DFT results

Formula, Space group, System, Functional, Remark, Result, experimental value
rubidium hydride, P6₃/mmc, on the lattice of CsH, DFT-r2SCAN, -, calculated band gap 3.2 eV, "unstrained RbH (Fm-3m): band gap 4.91 eV (powder, optical transmission)"
MgTi2Mo, P4/mmm, -, LAK, -, density of states within about 0.2 eV of the Fermi level 0.916 states/eV per atom; mean Fermi velocity 2.708 10⁵ m/s, -
HfGe, Cmcm, -, DFT-PBEsol, -, density of states within about 0.2 eV of the Fermi level 0.314 states/eV per atom, -
MgAu2AgAl2, P-3m1, -, DFT-PBEsol, -, "density of states within about 0.2 eV of the Fermi level 0.226 states/eV per atom; Drude plasma energy (mean over directions) 7.241 eV; Drude plasma energy (in the basal plane) 7.375 eV; Drude plasma energy (along c) 6.967 eV; resistivity times mean free path, ρλ (mean over directions) 11.31 10⁻¹⁶ Ω m²; resistivity times mean free path, ρλ (in the basal plane) 10.91 10⁻¹⁶ Ω m²", -
Al₅In₃, Amm2, -, vdW-DF-C09, -, volume 22 Å³/atom, -
ScSb₃Se₄S₂, Pm, -, DFT (LDA), -, electron effective mass 0.28 m_e, -
RbCuSe, P6₃/mmc, -, DFT-r2SCAN, -, calculated band gap 0.5 eV, -
CsRbSn₂O₃, R3̄m, -2.4% biaxial strain in the (10-10) plane, HISS, -, lowest optical phonon at the zone centre (negative if imaginary) 53.18 cm⁻¹, -
TiMo7, P4/mmm, -2% biaxial strain in the (001) plane, DFT-PBEsol, -, "density of states within about 0.2 eV of the Fermi level 0.493 states/eV per atom; energy relative to the unstrained cell 20.40 meV/atom; mean in-plane stress, positive in tension -11.09 GPa", -
Hg₂MgZn₃S₆, Cm, +6.75% shear strain between [001] and [010], DFT-HSE06, -, mean distance to the nearest neighbour 2.395 Å; shortest distance from S to its first shell of neighbours 2.345 Å; longest distance from S to its first shell of neighbours 2.542 Å, -
LaBN₂, R3̄m, -, DFT-PBEsol, -, birefringence (extraordinary less ordinary index) 0.283, -
Ga₂Al₂As₃P, Fmm2, -, DFT-PBEsol, -, formation energy -0.4 eV/atom, -
ScGe2NbO6, Amm2, -, DFT (LDA), -, volume 13 Å³/atom, -
Ti₅Zr, P6̄2m, on the lattice of Ti5Ta, HSEsol+SOC, -, density of states within about 0.2 eV of the Fermi level 0.618 states/eV per atom, -
MgCdPd₃Si, R3m, -, PET-MAD-S 1.6 (machine-learned potential), doubtful: the cell and its end members may not have kept one structure, energy of mixing from Mg2Pd3Si and Cd2Pd3Si in the R-3m structure -11.79 meV/atom, -
Cs₂Li₂Cd₂Te₃Se, C2, -, DFT-PBEsol, -, longitudinal speed of sound in a polycrystal 2.701 km/s; transverse speed of sound in a polycrystal 1.548 km/s; elastic Debye temperature 162.3 K, -